First-principles data

At the optB88-vdW level, MgHfNi2 (Cmmm) shows a computed VBM–CBM gap of 0.00 eV. According to PET-MAD-S 1.6+D3(BJ) (machine-learned potential), fluorite-type SrCl2 (Fm-3m) (-1.5% biaxial strain in the (001) plane) has an orientation-averaged phonon thermal conductivity at 300 K of 3.671 W/(m·K), a κ_ph(300 K) perpendicular to the c axis of 3.670 W/(m·K), a κ_L,c(300 K) of 3.671 W/(m·K) and a Tr(κ_L)/3 at 300 K with zero isotopic mass variance of 3.704 W/(m·K). When unstrained SrCl2 (Fm-3m) is measured, the thermal conductivity is 2.3 W/(m K) (300 K) and the thermal conductivity is 2.2074 W/(m K) (ceramic, 299.01 K, 99% dense, hot pressed with 3 vol% TiO2, corrected for radiation and TiO2, radial heat flow). According to LDA, Ba2AuAlO4 (P4/mmm) (remark: doubtful: it includes the strain energy of another functional's geometry) has a formation enthalpy of -2.57 eV per atom. At the HSE06 level, Cu4Zn2SiGeS8 (Pm) (remark: without LO-TO splitting) shows a highest optical phonon frequency at Γ of 520 cm^-1.